Calculations on tetragonal Hf₂LaPd₉ in P4/mmm with r²SCAN (remark: metallic, and in good metals electrons carry most of the heat) yield a K/μ of 2.19, a longitudinal acoustic velocity of 4.63 km/s, a transverse sound velocity of 2.47 km/s, an average sound speed v_avg of 2.76 km/s, a Debye temperature of 321 K and a minimum phonon thermal conductivity of 0.82 W/(m·K).

With r²SCAN, we obtain for HfNb4In in Cmmm (remark: metallic, and in good metals electrons carry most of the heat) a K/μ of 2.44, a longitudinal acoustic velocity of 4.74 km/s, a transverse sound velocity of 2.44 km/s, an average sound speed v_avg of 2.73 km/s, a Debye temperature of 302 K and a minimum phonon thermal conductivity of 0.74 W/(m·K).

Calculations on orthorhombic CuSn₆Y₂ in Cmmm with r²SCAN (remark: metallic, and in good metals electrons carry most of the heat) yield a K/μ of 1.70, a longitudinal acoustic velocity of 4.07 km/s, a transverse sound velocity of 2.34 km/s, an average sound speed v_avg of 2.59 km/s, a Debye temperature of 265 K and a minimum phonon thermal conductivity of 0.57 W/(m·K).

With r2SCAN+U+rVV10, we obtain for orthorhombic chromium oxybromide in Pmmn a K/μ of 1.47, a longitudinal acoustic velocity of 4.47 km/s, a transverse sound velocity of 2.67 km/s, an average sound speed v_avg of 2.95 km/s, a Debye temperature of 339 K and a minimum phonon thermal conductivity of 0.81 W/(m·K).

With r2SCAN+rVV10, we obtain for orthorhombic As₄Cs₂Mg₃Si in C222 a K/μ of 1.42, a longitudinal acoustic velocity of 3.74 km/s, a transverse sound velocity of 2.25 km/s, an average sound speed v_avg of 2.49 km/s, a Debye temperature of 245 K and a minimum phonon thermal conductivity of 0.50 W/(m·K).

Calculations on CsLi2Br3 in Immm with r2SCAN+rVV10 yield a K/μ of 2.22, a longitudinal acoustic velocity of 3.00 km/s, a transverse sound velocity of 1.59 km/s, an average sound speed v_avg of 1.78 km/s, a Debye temperature of 173 K and a minimum phonon thermal conductivity of 0.37 W/(m·K).

Measurements on ZnS (F-43m) find a transverse speed of sound of 2.78 km/s (from the shear modulus and density). Measurements on ZnS (phase not stated) find a Debye temperature of 306 K (298 K, from elastic constants, from room-temperature elastic constants). Measurements on ZnS (sphalerite, F-43m) find a longitudinal speed of sound of 5.38 km/s. Calculations on wurtzite zinc sulphide in P6₃mc with r²SCAN yield a K/μ of 2.22, a longitudinal acoustic velocity of 5.51 km/s, a transverse sound velocity of 2.92 km/s, an average sound speed v_avg of 3.27 km/s, a Debye temperature of 361 K and a minimum phonon thermal conductivity of 0.87 W/(m·K).

With r²SCAN, we obtain for orthorhombic Mg₅Rh₆Sb in Immm (remark: metallic, and in good metals electrons carry most of the heat) a K/μ of 1.73, a longitudinal acoustic velocity of 5.58 km/s, a transverse sound velocity of 3.19 km/s, an average sound speed v_avg of 3.54 km/s, a Debye temperature of 428 K and a minimum phonon thermal conductivity of 1.1 W/(m·K).

With r²SCAN, we obtain for orthorhombic IrMo₂Ti₃ in Cmmm (remark: metallic, and in good metals electrons carry most of the heat) a K/μ of 3.21, a longitudinal acoustic velocity of 5.51 km/s, a transverse sound velocity of 2.58 km/s, an average sound speed v_avg of 2.91 km/s, a Debye temperature of 349 K and a minimum phonon thermal conductivity of 0.96 W/(m·K).

Calculations on monoclinic HoNaNiO₆W in P2₁ with r2SCAN+U yield a K/μ of 2.09, a longitudinal acoustic velocity of 5.67 km/s, a transverse sound velocity of 3.07 km/s, an average sound speed v_avg of 3.42 km/s, a Debye temperature of 455 K and a minimum phonon thermal conductivity of 1.3 W/(m·K).

With r²SCAN, we obtain for orthorhombic AlB₄V in Immm (remark: metallic, and in good metals electrons carry most of the heat) a K/μ of 1.16, a longitudinal acoustic velocity of 10.7 km/s, a transverse sound velocity of 6.78 km/s, an average sound speed v_avg of 7.46 km/s, a Debye temperature of 1104 K and a minimum phonon thermal conductivity of 3.3 W/(m·K).

With r²SCAN, we obtain for monoclinic C₆LaY₂ in C2/m (remark: metallic, and in good metals electrons carry most of the heat) a K/μ of 2.52, a longitudinal acoustic velocity of 5.92 km/s, a transverse sound velocity of 3.02 km/s, an average sound speed v_avg of 3.38 km/s, a Debye temperature of 409 K and a minimum phonon thermal conductivity of 1.1 W/(m·K).

Calculations on BaYGa3O7 in Cmm2 with r²SCAN yield a K/μ of 2.46, a longitudinal acoustic velocity of 5.49 km/s, a transverse sound velocity of 2.82 km/s, an average sound speed v_avg of 3.16 km/s, a Debye temperature of 386 K and a minimum phonon thermal conductivity of 1.0 W/(m·K).

Calculations on hexagonal Mg₂Tb in P6₃/mmc with r²SCAN (remark: metallic, and in good metals electrons carry most of the heat) yield a K/μ of 1.86, a longitudinal acoustic velocity of 4.15 km/s, a transverse sound velocity of 2.32 km/s, an average sound speed v_avg of 2.58 km/s, a Debye temperature of 260 K and a minimum phonon thermal conductivity of 0.56 W/(m·K).

Calculations on cubic Be₁₃Nd in Fm3̄c with r²SCAN (remark: metallic, and in good metals electrons carry most of the heat) yield a K/μ of 0.87, a longitudinal acoustic velocity of 9.42 km/s, a transverse sound velocity of 6.34 km/s, an average sound speed v_avg of 6.93 km/s, a Debye temperature of 964 K and a minimum phonon thermal conductivity of 2.7 W/(m·K).

Calculations on SrMgCuZn2 in Imm2 with r²SCAN (remark: metallic, and in good metals electrons carry most of the heat) yield a K/μ of 2.37, a longitudinal acoustic velocity of 4.00 km/s, a transverse sound velocity of 2.08 km/s, an average sound speed v_avg of 2.33 km/s, a Debye temperature of 251 K and a minimum phonon thermal conductivity of 0.60 W/(m·K).